Simulation summary

crystal, space group, theory, V/N [Å^3/atom], expt.
Mn3Ta2O8, I41/a, DFT (PBEsol), 12, "volume = 11.81 Å³/atom (100 K, diffraction)"
NbCuCs2Se4, Fddd, rVV10, 33, "volume = 33.39 Å³/atom (293 K, diffraction)"